Simulation summary

Within LAK, Pb3GeO in Pm-3m is found to have a volume per atom of 26.6 Å³ per atom. TaLu2YO7 in No. 63 (under biaxial strain of +2.25% in the (001) plane) was studied in r²SCAN, where its volume per atom equals 13.2 Å³ per atom. C2H8N2 in No. 14 was studied in r2SCAN+D3(BJ), where its volume per atom equals 6.8 Å³ per atom. Experimentally, it has a volume of 7.19 Å³/atom (296 K, diffraction). Within PBEsol+U, Ti4Si3O in No. 65 is found to have a volume per atom of 15.0 Å³ per atom.